compound & symmetry & system & method & result & lab value \\
\hline
Hf2SnN4 & Imma & neutral point defect V_N, N-rich conditions & DFT-r2SCAN & defect formation enthalpy ΔHf 3.41 eV & - \\
Ru3Rh & R-3m & (0001) surface & DFT-r2SCAN & WF 5.04 eV & - \\
KNd2Co2Si2 & I4/mmm & - & r2SCAN+rVV10 & B0 22 GPa & - \\
Na2ZnH2Te & Cmc21 & - & r2SCAN+rVV10 & D_calc 3.81 g/cm3; E_coh per atom 2.35 eV/atom & - \\
Hf26Co & I23 & - & DFT-r2SCAN & E_form 0.06 eV/atom & - \\
o-trizirconium tetranitride & - & - & DFT-HSE06 & calculated smallest direct gap 0.64 eV & Zr3N4 (cubic (c-Zr3N4), I-43d): band gap = 1.6 eV \\
(210) TiNiZn2 surface & F-43m & treated as non-magnetic & DFT-r2SCAN & surface energy σ 1.94 J m⁻² & - \\
Th3ZrO8 & R-3m & (10-14) surface & DFT-r2SCAN & surface energy σ 0.87 J m⁻² & - \\
AgCr2F7 & Pnma & - & DFT-r2SCAN & D_calc 4.53 g/cm3; formation energy with respect to competing phases 10 meV atom⁻¹; E_coh per atom 4.32 eV/atom & - \\
calcium nickel nitride & P42/mmc & - & DFT-r2SCAN & D_calc 4.28 g/cm3; E_coh per atom 4.60 eV/atom & - \\
Cu29Be3Ge4 & P31m & - & DFT-r2SCAN & D_calc 8.59 g/cm3; formation energy with respect to competing phases 36 meV atom⁻¹; E_coh per atom 3.87 eV/atom; DOS(EF) 0.29 per eV per atom & - \\
Cu12SnSi5O18 & P1 & - & B3LYP & calculated bandgap 2.11 eV & - \\
ordered Mg0.75Zn0.25O & I4/mmm & - & HSE06 with spin-orbit coupling where it matters, at 300 K & conduction-band DOS effective mass from HSE06 0.33 m_e & - \\
Ta2Ru4SnGe & P-3m1 & - & DFT-r2SCAN & D_calc 12.18 g/cm3; formation energy with respect to competing phases 257 meV atom⁻¹; E_coh per atom 6.17 eV/atom; DOS(EF) 0.77 per eV per atom & - \\
Mo5ReSi2 & P4mm & - & DFT-PBEsol & V/N 14.4 A^3/atom & - \\
Sr7Sc16CrSe32 & P-1 & - & HSEsol & D_calc 4.48 g/cm3; formation energy with respect to competing phases 47 meV atom⁻¹ & - \\
YSc2AlO6 & Cmc21 & - & DFT-r2SCAN & shear modulus 67 GPa; Young's modulus E 177 GPa & - \\
tetragonal dialuminum trisulfide & - & - & vdW-DF3-opt2 & magnetic moment per atom 0.00 μB per atom & - \\
Co3Ni2BeGe3 & P63/mmc & - & DFT-r2SCAN & D_calc 8.40 g/cm3; formation energy with respect to competing phases 116 meV atom⁻¹; E_coh per atom 4.42 eV/atom; DOS(EF) 0.32 per eV per atom & - \\
Ac4C9 & I-43d & - & DFT-r2SCAN & magnetic moment per atom 0.00 μB per atom & - \\
Li2CdSiS4 & C2 & - & DFT-r2SCAN & D_calc 2.79 g/cm3; formation energy with respect to competing phases 41 meV atom⁻¹; E_coh per atom 3.68 eV/atom & Li2CdSiS4 (orthorhombic, Pmn21): density = 2.88 g/cm³ (X-ray density) \\
Sc2Zr3Ir3Cu2Sn2Sb3 & Imm2 & - & r2SCANh & V/N 20.6 A^3/atom & - \\
scheelite-type calcium wolframate & - & point defect Cl_i & r2SCAN, against HSE06's band edges & donor level below the CBM 3.34 eV; defect acceptor level above the valence band edge 2.34 eV; depth ΔE of the deepest defect level from the closer of Ec and Ev 2.34 eV & - \\
ZrMo3N6 & P63/mcm & neutral point defect V_N, N-rich conditions & DFT-r2SCAN & defect formation enthalpy ΔHf 0.21 eV & - \\
KMo6N9 & P-62m & - & DFT-r2SCAN & E_form -0.43 eV/atom & - \\
CuNbN2 & R-3m & - & DFT-HSE06 & calculated smallest direct gap 1.47 eV; calculated Eg^SOC 1.12 eV & optical gap = 1.3 eV (optical absorption onset) \\
CsPaTeO6 & Imma & - & DFT-r2SCAN & D_calc 6.11 g/cm3; formation energy with respect to competing phases -70 meV atom⁻¹; E_coh per atom 5.32 eV/atom & - \\
Mg5Zn21Ga2Se28 & Cm & - & r2SCANh & calculated Eg^SOC 1.01 eV; D_calc 4.84 g/cm3; formation energy with respect to competing phases 51 meV atom⁻¹ & - \\
LiAlNb2Se4Cl3 & R3 & (0001) surface & r2SCAN+rVV10 & WF 5.53 eV & - \\
WNiPd & Pmmn & - & DFT-r2SCAN & magnetic moment per atom 0.00 μB per atom & - \\
ordered Cd0.5Zn0.5P2 & Pc & - & DFT-r2SCAN & B0 68 GPa & - \\
In3AlO6 & Pna21 & - & DFT-r2SCAN & D_calc 6.23 g/cm3; formation energy with respect to competing phases 67 meV atom⁻¹; E_coh per atom 4.93 eV/atom & - \\